Q: What does LDA give for Pt2NbMg (space group P4/mmm)?
A: The formation energy is -0.79 eV per atom.

Task: estimate the r²SCAN result for Al5Ga3As4Sb4 (space group R3m).
Answer: lowest optical phonon at the zone centre (negative if imaginary) 28.20 cm⁻¹, mean lattice thermal conductivity at 300 K 22.93 W/(m K), lattice thermal conductivity across the c axis at 300 K 26.47 W/(m K), lattice thermal conductivity along the c axis at 300 K 15.84 W/(m K) and mean lattice thermal conductivity at 300 K with a single isotope of each element 23.32 W/(m K)

Q: What does r²SCAN+rVV10 give for MgZrFe4 (space group F-43m)?
A: The net magnetic moment is 1.30 μB per atom.

Task: estimate the HSE06 result for K2Na2SSe (space group P4mm).
Answer: lattice constant a 4.664 Å, lattice constant c 7.591 Å, density 2.365 g/cm³, mean distance to the nearest neighbour 2.976 Å and mean distance from S to its 4 nearest neighbours 2.822 Å

Q: What does B3LYP give for ordered InTe0.5S0.5 (space group Pmn21) (+1% uniaxial deformation along [001])?
A: The calculated band gap is 2.02 eV.

Task: estimate the HSE06 result for Cu5Nb (space group F-43m) (P = 6 GPa) (remark: without LO-TO splitting).
Answer: highest zone-center phonon frequency 399 cm⁻¹

Task: estimate the PET-OMat-S (machine-learned potential) result for CdZn2MgTe4 (space group Pm).
Answer: volume 32.4 Å³ per atom

Measurements on SiO2 (amorphous) find a band gap of 8.9 eV (approximate).
Q: What does HSE06 give for beta-cristobalite SiO2 (space group I-42d)?
A: The calculated band gap is 7.71 eV.

Task: estimate the HSE06 result for AlIn2P2As (space group P3m1) (-4.5% (0001) biaxial strain, out-of-plane dimension fixed).
Answer: calculated smallest direct gap 2.149 eV

Q: What does PBEsol give for LaBa3O4 (space group C2/m) ((001) in-plane biaxial strain of -1.5%) (remark: without LO-TO splitting)?
A: The highest zone-center phonon frequency is 373 cm⁻¹.

Q: What does r²SCAN give for PdIrO4 (space group Cmmm) ((001) in-plane biaxial strain of +2.25%)?
A: The lowest optical phonon at the zone centre (negative if imaginary) is -57.85 cm⁻¹.

Task: estimate the PBEsol result for Sn3Pb3Se2Te4 (space group C2/m) ((010) in-plane biaxial strain of -3%).
Answer: energy relative to the unstrained cell 16.16 meV/atom and mean in-plane stress, positive in tension -2.991 GPa

Task: estimate the AM05 result for CoMoSi (space group P-62m) (remark: doubtful: the average over energy may be far from the value at the Fermi level itself, and can even change the other way).
Answer: density of states within about 0.2 eV of the Fermi level 1.098 states/eV per atom

Task: estimate the HSE06 result for Fe2Pb2OS2F2 (space group I4/mmm) (remark: doubtful).
Answer: calculated band gap 1.61 eV

Q: What does r²SCAN+D3(BJ) give for ordered GaTe0.25S0.75 (space group P3m1)?
A: The volume is 23.7 Å³ per atom.

Q: What does LDA give for AlGa3NSb3 (space group Pmm2)?
A: The volume is 22.9 Å³ per atom.

Q: What does HSE03 give for GaCuNiLa (space group R3m)?
A: The elastic Debye temperature is 265.5 K.

Q: What does BLYP give for Ni2In3 (space group P-3m1) (+1% biaxial strain in the (11-20) plane)?
A: The calculated band gap is 0.00 eV.

Q: What does r²SCAN give for Mg2CuGaSe4 (space group I-42m)?
A: The formation energy is -1.00 eV per atom.

Q: What does r²SCAN give for Al2MoW3C2 (space group P3m1) (in the unit cell of Nb3MoAl2C2)?
A: The mean distance to the nearest neighbour is 2.326 Å and the mean distance from the W site to its 3 nearest neighbours is 2.146 Å.

Task: estimate the PET-MAD-S 1.6 (machine-learned potential) result for ordered PbSe0.5Te0.5 (space group Pmm2) (+0.8% uniaxial deformation along [010]).
Answer: volume 33.3 Å³ per atom

Task: estimate the PBEsol result for Zn2NaCsP2 (space group P4mm).
Answer: elastic constant C13 10.88 GPa, elastic constant C33 26.83 GPa, elastic constant C44 4.70 GPa and Poisson's ratio (Hill average) 0.287

Q: What does GFN1-xTB (tight binding) give for Ga6PAs5 (space group C222)?
A: The elastic Debye temperature is 290.2 K.

Task: estimate the mTASK result for GaZn2NaO4 (space group I-42m) ((110) in-plane biaxial strain of +1%).
Answer: calculated smallest direct gap 3.361 eV

Task: estimate the LDA result for HgAg2SiSe3Te (space group Cm).
Answer: lowest optical phonon at the zone centre (negative if imaginary) 18.38 cm⁻¹

Task: estimate the PBEsol result for KCsSb2O4 (space group C2) (remark: doubtful: it relaxed to a cell whose proportions differ from the given one's by over 8%).
Answer: formation energy -1.53 eV per atom

Q: What does MACE-MPA-0 (machine-learned potential) give for La3As2Sb (space group P-3m1)?
A: The bulk modulus is 57 GPa.

In the lab, GaAgSe2 (I-42d) at ambient pressure shows a highest zone-centre phonon of 252 cm⁻¹ (by infrared spectroscopy).
Q: What does MACE-MPA-0 (machine-learned potential) give for chalcopyrite GaAgSe2 (space group I-42d) (P = 3 GPa) (remark: without LO-TO splitting)?
A: The highest zone-center phonon frequency is 239 cm⁻¹.

Task: estimate the r²SCAN result for SnCu2Ca2 (space group Cmmm) (remark: doubtful: it relaxed to a cell whose proportions differ from the given one's by over 8%).
Answer: density of states within about 0.2 eV of the Fermi level 0.398 states/eV per atom

Q: What does r²SCAN give for ReMn2Ga (space group Fm-3m) (remark: doubtful: the cells may be in different spin or electronic states, so their differences needn't come from the stated change)?
A: The lowest optical phonon at the zone centre (negative if imaginary) is 122.1 cm⁻¹.

Task: estimate the HSE03 result for CuNi2Ru (space group P-6m2) (+1% (11-20) biaxial strain, out-of-plane dimension fixed).
Answer: calculated band gap 0.00 eV

Task: estimate the vdW-DF3-opt1 result for SnIn2ZnAs4 (space group I-42m).
Answer: volume 26.5 Å³ per atom